Computed values

triclinic AsPO2F6 (P-1, no. 2), at 4 GPa by HSE06+D3(BJ) => atomic volume 11 Å³/atom
orthorhombic TiCoMo (Imma, no. 74) by GGA-PBEsol => bulk modulus B0 212 GPa
CsNO3 (R3m) by GGA-PBEsol => electron band mass 2.48 m₀
hexagonal CsTlY2Se4 (P-6m2, no. 187) by PET-OMAD-S (machine-learned potential) (remark: without LO-TO splitting) => highest phonon wavenumber at q = 0 (without LO–TO splitting) 227 1/cm
NiAgCu3 (Imm2) by EAM (force field) => lowest Γ-point phonon frequency excluding acoustic modes (imaginary reported as negative) 85.52 1/cm
1T-HfSe2 by rev-vdW-DF2 (remark: doubtful: two programs disagree under rev-vdW-DF2) => lattice thermal conductivity κL along c at room temperature 2.465 W/(m K)
Au2PdIn (I-4m2) by LDA (VWN) (remark: doubtful) => Fermi velocity averaged over the Fermi surface 8.486 10⁵ m/s
L21 MnPd2In by r²SCAN => lowest Γ-point phonon frequency excluding acoustic modes (imaginary reported as negative) 112.8 1/cm
CuAu-ordered CuInS2 (P-4m2) by HSE (remark: without LO-TO splitting) => highest phonon wavenumber at q = 0 (without LO–TO splitting) 307 1/cm; vs measured: CuInS2 (I-42d): highest zone-centre phonon = 328 cm⁻¹ (infrared spectroscopy)
In2Al3As3Sb2 (R3m) by HSE (remark: doubtful: the gap is so narrow that the bands may be inverted) => hole effective mass (harmonic mean over directions) 0.138 m₀
tetragonal Na2BF5 (I41/amd, no. 141) by r²SCAN+D3(BJ) (remark: doubtful: it includes the strain energy of another functional's geometry) => ΔHf -3.1 eV atom⁻¹
cubic Y3InC (Pm-3m, no. 221) by GGA-PBEsol => polycrystalline longitudinal sound velocity 5.530 km/s, polycrystalline shear wave velocity 3.446 km/s, θD from elastic constants 397.3 K